Computed values

With MACE-MPA-0 (machine-learned potential), we obtain for CuMgCa in #129 a G_Hill of 15.93 GPa, an E_Hill of 41.47 GPa, an elastic constant C11 of 45.34 GPa, an elastic constant C12 of 30.35 GPa, an elastic constant C13 of 28.16 GPa and an elastic constant C33 of 50.06 GPa.
With DFT (LDA), we obtain for SnGa₂ZnN₄ in #82 a calculated direct gap E_g,dir of 0.838 eV.
With DFT-r2SCAN, we obtain for BaHfP2 in R-3m a lowest zone-centre optic mode frequency (negative when imaginary) of 82.73 cm⁻¹.
Calculations on AlRh6Si4 in P-6m2 with DFT-r2SCAN yield a ρ of 8.244 g cm⁻³, an average nearest-neighbor distance of 2.416 Å, a lattice parameter along the a axis of 7.074 Å, a lattice parameter c of 3.517 Å and a mean bond length between the Al site and its 12 nearest neighbours of 2.926 Å.
With DFT-r2SCAN, we obtain for AgMo₃ in #65 a bulk elastic modulus of 212 GPa.
Calculations on SnPtAgLi in #216 with DFT-r2SCAN yield a density of states N(E) averaged over approximately E_F ± 0.2 eV of 0.302 states/eV per atom and an average electron speed at the Fermi level of 10.83 10⁵ m/s.
With DFT-PBEsol, we obtain for MgCdSi2As4 in I-4 a harmonic average of the effective mass of holes over crystal directions of 0.198 m₀, a G_Hill of 29.58 GPa, an E_Hill of 77.08 GPa, a frequency of the highest optical mode at Γ in the computed cell of 386.1 cm⁻¹, an enthalpy of mixing ΔH_mix from the I4̄2d end members MgSiAs₂ and CdSiAs₂ of -1.360 meV atom⁻¹ and a polycrystalline Poisson's ratio ν (Hill average) of 0.303.
With DFT-PBEsol, we obtain for ZnMg₄Se₂Te₃ in #160 an elastic constant C13 of 28.68 GPa, an elastic constant C33 of 73.91 GPa, an elastic constant C44 of 10.57 GPa, a polycrystalline Poisson's ratio ν (Hill average) of 0.354, a longitudinal sound speed in the polycrystalline material of 3.857 km s⁻¹ and a polycrystalline shear wave velocity of 1.835 km s⁻¹.
Calculations on HgZn₄Te₅ in #160 with PBEsol0+SOC yield a calculated direct gap E_g,dir of 1.662 eV.
Calculations on SnInAgTe₂Se₂ in #1 with DFT-HSE06 yield a frequency of the highest optical mode at Γ in the computed cell of 225.7 cm⁻¹ and an enthalpy of mixing ΔH_mix from the I4̄ end members AgInSnTe₄ and AgInSnSe₄ of 5.937 meV atom⁻¹.
With PET-OMat-S (machine-learned potential), we obtain for IrRuZrSc in #216 a G_Hill of 76.05 GPa, an E_Hill of 198.4 GPa, an elastic constant C11 of 281.6 GPa, an elastic constant C12 of 113.1 GPa, an elastic constant C44 of 71.01 GPa and a polycrystalline Poisson's ratio ν (Hill average) of 0.305.
With HSE12s, we obtain for mercuric oxide (HgO) in #154 (+1.5% biaxial strain in the (11-20) plane) a calculated direct gap E_g,dir of 2.898 eV.
With DFT-HSE06, we obtain for AgRbO₂ in #47 a cell volume per atom of 17.7 Å^3/atom.
Calculations on AlMgCa in #74 with DFT-PBEsol yield a ΔH_f of -0.20 eV/atom.
With TM, we obtain for titanium aluminide (TiAl) in #51 a density of states N(E) averaged over approximately E_F ± 0.4 eV of 0.924 states/eV per atom.
Calculations on scheelite-type calcium molybdate in #88 (-1% uniaxial strain along [001]) with DFT-PBEsol yield a static dielectric constant of 12.0. In experiments on unstrained CaMoO4 (I41/a), the static permittivity is 9.5 (ceramic, microwave frequency, sintered with Y2O3-Li2O aid).
With DFT-r2SCAN, we obtain for MoZrN in #129 a ΔH_f of -1.28 eV/atom.
With BEEF-vdW, we obtain for RuTa₅ in #12 (+3% uniaxial strain along [010]) a calculated band-gap energy of 0.00 eV.
With DFT (LDA), we obtain for MgVO3 in Cmcm (+0.8% biaxial strain in the (100) plane) a net spin moment of 0.20 Bohr magnetons per atom.
With DFT-r2SCAN, we obtain for TiBaAs₂ in #194 (+3.6% biaxial strain in the (0001) plane) a lowest zone-centre optic mode frequency (negative when imaginary) of 63.76 cm⁻¹.
Calculations on Cd₅HgS₂Te₄ in #156 with DFT-r2SCAN yield a harmonic average of the effective mass of holes over crystal directions of 0.190 m₀.
Calculations on sodium tellurate (Na₂TeO₄) in #139 with DFT-PBEsol yield a cell volume per atom of 13.1 Å^3/atom. When Na2TeO4 (Pbcn) is measured, the volume is 13.22 Å³/atom (diffraction).
With PET-OMAD-S (machine-learned potential), we obtain for TlSr in #221 a cell volume per atom of 32.7 Å^3/atom. In experiments on TlSr (Pm-3m), the volume is 32.58 Å³/atom (diffraction).
With DFT-r2SCAN, we obtain for Al₄P₂AsSb in #156 a ΔH_f of -0.53 eV/atom.